Simulation summary

| compound | symmetry | functional | volume [Å³ per atom] | lab value |
|---|---|---|---|---|
| fluorite-type SiO2 | Fm-3m | revPBE | 8.2 | SiO2 (P3121): volume = 12.58 Å³/atom (diffraction) |